Simulation summary

Pb2Si4C5Ge (space group P3m1) by PET-MAD-S 1.6 (machine-learned potential) (remark: doubtful: it includes the strain energy of another functional's geometry) → formation energy from the elements 0.35 eV atom⁻¹
trigonal potassium diiodoargentate(I) (space group P-3m1, no. 164) by PET-MAD-S 1.6 (machine-learned potential) → formation energy from the elements -1.08 eV atom⁻¹
orthorhombic HCoO₂ (space group Cmcm, no. 63) by revTPSS (remark: doubtful: it includes the strain energy of another functional's geometry) → formation energy from the elements -0.93 eV atom⁻¹
tetragonal RuCo₂Pd (space group P4/mmm, no. 123) by PET-OMat-S (machine-learned potential) → formation energy from the elements 0.24 eV atom⁻¹
rhombohedral silver sulfobromide (space group R3, no. 146) by PBEsol → formation energy from the elements -0.17 eV atom⁻¹
trigonal ordered Sn₀.₅Ge₀.₅O₂ (space group P-3m1, no. 164) by r²SCAN+rVV10 → formation energy from the elements -1.64 eV atom⁻¹
orthorhombic CrGaS₂I₂ (space group Pmm2, no. 25) by LDA (remark: doubtful: it includes the strain energy of another functional's geometry) → formation energy from the elements -0.75 eV atom⁻¹
AlB2-type vanadium diboride by optB88-vdW (remark: doubtful: it includes the strain energy of another functional's geometry) → formation energy from the elements -0.74 eV atom⁻¹ [lab value: formation enthalpy = -203.67 kJ/mol, or -0.70363 eV/atom (298 K)]
monoclinic RuIrCo₂ (space group C2/m, no. 12) by PBE → formation energy from the elements 0.10 eV atom⁻¹
triclinic ordered Hf₀.₇₅Zr₀.₂₅O₂ (space group P1, no. 1) by optB88-vdW (remark: doubtful: it includes the strain energy of another functional's geometry) → formation energy from the elements -3.84 eV atom⁻¹
tetragonal ordered MgSe₀.₂₅Te₀.₇₅ (space group P4mm, no. 99) by LDA → formation energy from the elements -0.80 eV atom⁻¹
rhombohedral ScSb₃Se₄Te₂ (space group R3m, no. 160) by LDA (remark: doubtful: it includes the strain energy of another functional's geometry) → formation energy from the elements -0.56 eV atom⁻¹
Ga2Al4SbAs5 (space group P3m1) by PET-OMat-S (machine-learned potential) → formation energy from the elements -0.35 eV atom⁻¹
hexagonal PbC₁₁ (space group P-6m2, no. 187) by r²SCAN+rVV10 (remark: doubtful: it includes the strain energy of another functional's geometry) → formation energy from the elements 2.36 eV atom⁻¹
tetragonal Fe₂Pt₃Mn₃ (space group P4mm, no. 99) by PBEsol (remark: doubtful) → formation energy from the elements -0.09 eV atom⁻¹
rhombohedral ordered ZnS₀.₅Se₀.₅ (space group R3m, no. 160) by LDA (remark: doubtful: it includes the strain energy of another functional's geometry) → formation energy from the elements -0.77 eV atom⁻¹
β-trisilicon tetranitride (space group P6₃/m, no. 176) by PBE+D3 → formation energy from the elements -1.19 eV atom⁻¹ [lab value: formation enthalpy = -1.226 eV/atom (powder, 298.15 K, fluorine combustion calorimetry)]
rock-salt SnTe (space group Fm-3m) by PW91 (remark: doubtful: it includes the strain energy of another functional's geometry) → formation energy from the elements -0.28 eV atom⁻¹ [lab value: formation enthalpy = -60.67 kJ/mol (298 K, mass spectrometry of the vapour)]
hexagonal ordered InSe₀.₅S₀.₅ (space group P6₃mc, no. 186) by LDA → formation energy from the elements -0.54 eV atom⁻¹
rhombohedral Mg₂HfSiO₆ (space group R3, no. 146) by SevenNet-0+D3(BJ) (machine-learned potential) → formation energy from the elements -3.02 eV atom⁻¹
monoclinic ordered Ta₀.₅Nb₀.₅Si₂ (space group P2, no. 3) by MACE-MPA-0 (machine-learned potential) → formation energy from the elements -0.52 eV atom⁻¹
orthorhombic WGa₂B₂ (space group Imm2, no. 44) by PBEsol → formation energy from the elements 0.22 eV atom⁻¹
RbAg4In6 (space group P-6m2) by PBEsol → formation energy from the elements -0.09 eV atom⁻¹
cubic NaWO₃ (space group Pm-3m, no. 221) by PBEsol → formation energy from the elements -2.17 eV atom⁻¹